First-principles data

formula, space group, case, method, remark, result, lab value
AlMo, Cmmm, [100] axis strained uniaxially by +4.5%, r2SCAN, -, lowest zone-center optical phonon frequency (negative if imaginary) 127.6 cm⁻¹, -
Au2NiPd2Pt3, Fmm2, biaxially strained by +1.5% in the (010) plane, MACE-MPA-0 (machine-learned potential), -, V/N 16.0 Å³ per atom, -
As2Ga2InP, Imm2, biaxially strained by -3% in the (001) plane, PBEsol, -, V/N 22.8 Å³ per atom, -
hcp Ru, P63/mmc, -, TPSS, -, V/N 13.6 Å³ per atom, volume 13.57 Å³/atom (diffraction)
SSe3Zr2, Cm, -, PBE+D3(BJ), -, V/N 23.6 Å³ per atom, -
Au2O3, Fdd2, [001] axis strained uniaxially by +0.8%, AM05, -, hole effective mass (harmonic mean over directions) 2.228 m₀; elastic strain energy 0.110 meV/atom; uniaxial stress σ (positive in tension) 0.347 GPa, -
low-temperature AsLi3O4, -, [001] axis strained uniaxially by +2.4%, optB88-vdW, -, hole effective mass (harmonic mean over directions) 2.986 m₀, -
Br12Cs4GePb3, Im-3m, -, LAK, -, V/N 40.8 Å³ per atom, -
MoS5V, I4mm, -, PBE, -, unit-cell parameter a 6.242 Å; lattice parameter c 10.94 Å; ρ_calc 2.393 g/cm3; average nearest-neighbor distance 2.214 Å; d_min(S–first shell) 2.151 Å; maximum distance from S to its first-shell neighbors 2.304 Å, -
MoCu3, P-6m2, -, r2SCAN, -, ΔE_f 0.23 eV atom⁻¹, -
AlB5P6, Cm, -, PET-OMAD-S (machine-learned potential), -, lowest zone-center optical phonon frequency (negative if imaginary) 94.18 cm⁻¹, -
HfO6Sr2Zr, I4/m, -, LDA, doubtful, hole effective mass (harmonic mean over directions) 2.391 m₀, -
S2SeZn3, Imm2, biaxially strained by -1% in the (010) plane, PBEsol, -, lowest zone-center optical phonon frequency (negative if imaginary) 74.95 cm⁻¹; mean electronic dielectric constant ε_∞ 6.484; static refractive index n(0) averaged over directions 2.546, -
MoW, Cmmm, biaxially strained by +3% in the (010) plane, CHGNet 0.3.0 (machine-learned potential), -, elastic strain energy 24.16 meV/atom; direction-averaged in-plane stress σ_ip (positive for tension) 7.441 GPa, -
SSeZr, -, "sheet, in the SnSSe lattice", PBE, -, lowest zone-center optical phonon frequency (negative if imaginary) 104.1 cm⁻¹, -
AlAs2Ga2P, Pm, biaxially strained by -1% in the (001) plane, PBEsol, -, maximum distance from Al to its first-shell neighbors 2.455 Å; (001) out-of-plane strain 0.472 %, -